TaMoN$_{2}$ in P$\bar{3}$m1 by DFT (PBEsol) (remark: without LO-TO splitting) -> top zone-centre optical mode 606 cm-1
In$_{2}$GaAlSe$_{6}$ in P$\bar{6}$m2 by DFT (PBEsol) (remark: without LO-TO splitting) -> top zone-centre optical mode 353 cm-1
rock-salt PbSe in Fm-3m, +1% uniaxial strain along [110] by rev-vdW-DF2 (remark: without LO-TO splitting) -> top zone-centre optical mode 49 cm-1; vs measured: unstrained PbSe (Fm-3m): zone-centre TO phonon 44 cm⁻¹ (300 K)
α-lithium aluminum oxide in R$\bar{3}$m, -1.5% uniaxial strain along [0001] by RPBE (remark: without LO-TO splitting) -> top zone-centre optical mode 697 cm-1
HfIn$_{3}$N$_{4}$ in Pm$\bar{3}$m by DFT (PBEsol) (remark: without LO-TO splitting) -> top zone-centre optical mode 471 cm-1
Ba2TiSnO6 in Fm-3m, +1.6% biaxial strain in the (001) plane, other dimensions held by DFT (PBEsol) (remark: without LO-TO splitting) -> top zone-centre optical mode 714 cm-1
delafossite copper indium oxide in R$\bar{3}$m, +2.25% biaxial strain in the (11-20) plane by PET-OMAD-S (machine-learned potential) (remark: without LO-TO splitting) -> top zone-centre optical mode 611 cm-1; vs measured: unstrained CuInO2 (3-layer polytype, R-3m): highest zone-centre phonon 678 cm⁻¹ (powder, Raman)
Sr$_{3}$HfSn$_{2}$O$_{9}$ in P4/mmm by CHGNet 0.3.0 (machine-learned potential) (remark: without LO-TO splitting) -> top zone-centre optical mode 755 cm-1
strontium hafnate in R3m, at 10 GPa by SevenNet-l3i5 (machine-learned potential) (remark: without LO-TO splitting) -> top zone-centre optical mode 637 cm-1
AsSbSTe$_{2}$ in Cm by PET-OMAD-S (machine-learned potential) (remark: without LO-TO splitting) -> top zone-centre optical mode 244 cm-1
hcp Ni in P63/mmc, -2.4% biaxial strain in the (11-20) plane by CHGNet 0.3.0 (machine-learned potential) (remark: without LO-TO splitting) -> top zone-centre optical mode 323 cm-1
ordered Hf$_{0.25}$Zr$_{0.75}$S$_{2}$ in C2/c by MACE-MPA-0+D3(BJ) (machine-learned potential) (remark: without LO-TO splitting) -> top zone-centre optical mode 366 cm-1
SnI2, sheet by DFT (PBE) (remark: without LO-TO splitting) -> top zone-centre optical mode 149 cm-1
rocksalt lead telluride in Fm$\bar{3}$m by DFT-LDA (remark: without LO-TO splitting) -> top zone-centre optical mode 49 cm-1; vs measured: highest zone-centre phonon 18 cm⁻¹ (rock salt, 5 K, optical spectroscopy)
Al$_{4}$Te$_{2}$SeS in P3m1, -3% biaxial strain in the (0001) plane by CHGNet 0.3.0+D3(BJ) (machine-learned potential) (remark: without LO-TO splitting) -> top zone-centre optical mode 422 cm-1
La$_{2}$YScO$_{6}$ in P3m1 by DFT (PBE) (remark: without LO-TO splitting) -> top zone-centre optical mode 574 cm-1
NiAgSn$_{2}$Al$_{2}$ in P$\bar{6}$m2 by PET-OMat-S (machine-learned potential) (remark: without LO-TO splitting) -> top zone-centre optical mode 296 cm-1
ordered Si$_{0.5}$Ge$_{0.5}$ in P3m1, +3% biaxial strain in the (0001) plane by DFT (PBEsol) (remark: without LO-TO splitting) -> top zone-centre optical mode 460 cm-1; vs measured: Si0.5Ge0.5 (diamond-type random alloy, Fd-3m): highest zone-centre phonon 490 cm⁻¹ (film, 300 K, Raman scattering)
wurtzite zinc telluride in P6$_{3}$mc by DFT-LDA (remark: without LO-TO splitting) -> top zone-centre optical mode 191 cm-1; vs measured: ZnTe (F-43m): highest zone-centre phonon 176.8 cm⁻¹ (inelastic neutron scattering at room temperature)
Fe$_{4}$CoPd$_{5}$ in P4/mmm by PET-OMat-S (machine-learned potential) (remark: without LO-TO splitting) -> top zone-centre optical mode 236 cm-1
Ag$_{5}$BiS$_{4}$Cl$_{2}$ in Amm2 by MACE-MPA-0 (machine-learned potential) (remark: without LO-TO splitting) -> top zone-centre optical mode 253 cm-1
aluminium phosphate in I$\bar{4}$ by DFT (PBEsol) (remark: without LO-TO splitting) -> top zone-centre optical mode 1093 cm-1
lead(II) bromide in R$\bar{3}$m by r2SCAN+rVV10 (remark: without LO-TO splitting) -> top zone-centre optical mode 124 cm-1
Li$_{4}$AsH in I4$_{1}$/a by WC (remark: without LO-TO splitting) -> top zone-centre optical mode 956 cm-1